Simulation summary

- Ni2FeF7 (space group #2): r2SCAN+U mean atomic volume 11.3 Å³ per atom
- Th3Mo2Os5 (space group #123): r2SCAN meta-GGA density 15.98 g/cc, decomposition energy ΔE_d (compound minus competing phases) 358 meV atom⁻¹, atomization energy per atom 6.83 eV atom⁻¹, Fermi-level density of states 0.79 per eV per atom
- Zr2WSe7 (space group #11): r2SCAN+rVV10 mean atomic volume 24.1 Å³ per atom
- Mn5SiO12 (space group #2): r2SCAN+U heat of formation -2.02 eV atom⁻¹
- Cu3MnScHfO6 (space group #182): r2SCAN+U (remark: the magnetic order is undecided) max. atomic moment 4.28 μB, μ_0M_s 0.00 T, energy by which FM order is favored over the best competing order 0.0 meV per magnetic atom
- ZnGeSb2 (space group #51): r2SCAN+rVV10 mean atomic volume 28.1 Å³ per atom
- Cs2Fe2HfO3(PO4)2 (space group R32): HSE06 hybrid DFT magnetic moment 0.00 Bohr magnetons per atom
- SrCa2In2N4 (space group #15): r2SCAN meta-GGA density 5.09 g/cc, decomposition energy ΔE_d (compound minus competing phases) 146 meV atom⁻¹, atomization energy per atom 3.90 eV atom⁻¹
- Ge3N4 (space group I-43d): r2SCAN meta-GGA density 5.77 g/cc, decomposition energy ΔE_d (compound minus competing phases) 58 meV atom⁻¹, atomization energy per atom 4.50 eV atom⁻¹; vs expt.: Ge3N4 (hexagonal): density 5.25 g/cm³ (powder, 298 K)
- Ba2Ir2S5 (space group #1): r2SCAN meta-GGA heat of formation -1.25 eV atom⁻¹
- WMo2N3 (space group #193): r2SCAN meta-GGA density 11.51 g/cc, decomposition energy ΔE_d (compound minus competing phases) 65 meV atom⁻¹, atomization energy per atom 6.07 eV atom⁻¹, Fermi-level density of states 0.33 per eV per atom
- Zn4B6O13 (space group I-43m): HSE06 hybrid DFT K_HSE06 200 GPa, shear modulus calculated with the HSE06 hybrid functional 99 GPa, Young's modulus E from the HSE06 hybrid functional 254 GPa; vs expt.: bulk modulus 196 GPa (from ultrasonic elastic constants)
- La3Hf4N3 (space group #143): r2SCAN meta-GGA mean atomic volume 20.3 Å³ per atom
- Ca2Mg2OF6 (space group #227): HSE06 hybrid DFT theoretical E_g 5.76 eV
- InAlSe2S (space group Cc): r2SCAN meta-GGA magnetic moment 0.00 Bohr magnetons per atom
- double perovskite Sr2YbRuO6: r2SCAN meta-GGA heat of formation -2.64 eV atom⁻¹
- NaTlBr4 (space group #19): r2SCAN+rVV10 bulk elastic modulus 15 GPa
- Pt4Ge (space group #127): r2SCAN meta-GGA magnetic moment 0.00 Bohr magnetons per atom
- BeAlON (space group #186): r2SCAN meta-GGA bulk elastic modulus 243 GPa
- Fe2O(AsO4) (space group #14): r2SCAN+U max. atomic moment 3.70 μB, μ_0M_s 0.00 T, energy by which FM order is favored over the best competing order -93 meV per magnetic atom
- AgSnTe2 (space group R-3m): r2SCAN+rVV10 bulk elastic modulus 60 GPa
- Nb2Mn3Al (space group #194), (10-11) facet: r2SCAN meta-GGA specific surface energy 2.37 J/m²
- Au4MoTe4 (space group P-1): r2SCAN+rVV10 heat of formation -0.06 eV atom⁻¹
- ordered Mg0.25Zn0.75Se (space group #121): HSE06 hybrid DFT theoretical minimum direct energy gap 2.68 eV
- α-BeO: r2SCAN meta-GGA shear modulus G 167 GPa, tensile modulus 402 GPa; vs expt.: shear modulus 161.8 GPa (bromellite, ultrasonic), Young's modulus 310 GPa (ceramic, 98% BeO)
- CaMoFe (space group #11): r2SCAN meta-GGA density 5.21 g/cc, decomposition energy ΔE_d (compound minus competing phases) 362 meV atom⁻¹, atomization energy per atom 3.76 eV atom⁻¹, Fermi-level density of states 0.84 per eV per atom
- ZrO2 (space group #15), (1 1 0) facet: r2SCAN meta-GGA IP 7.44 eV
- Ni4Pd7Zn (space group #123): r2SCAN meta-GGA heat of formation -0.09 eV atom⁻¹
- SrAlH2BO5 (space group #19): a learned potential, on a structure that the potential relaxed and DFT didn't volume of the MLFF-optimized structure without DFT optimization 9.00 Å³ per atom, formation energy from a machine-learning potential on its own relaxed structure without DFT relaxation -2.555 eV atom⁻¹, MLIP energy above competing phases (MLIP-relaxed structure, no DFT relaxation) 98 meV atom⁻¹
- V2FeIr (space group #63): r2SCAN meta-GGA heat of formation -0.27 eV atom⁻¹
- Fe3PtN (space group #221), double counting: fixed, bands: r2scan, kelvin: 600: r2SCAN+DMFT at 600 K with a fixed double counting, paramagnetic DMFT-calculated electronic gap of the paramagnet 0.0 eV, largest long-lived local moment along one axis in paramagnetic DMFT 1.72 μB, largest equal-time local moment along one axis in DMFT 2.36 μB
- DyV2O4 (space group #109): a study of an altermagnet's splitting in HSE06 (with r2SCAN+U's k-mesh correction) (remark: from a coarse k-mesh) average altermagnetic splitting ⟨ΔE⟩ from HSE06 0.104 eV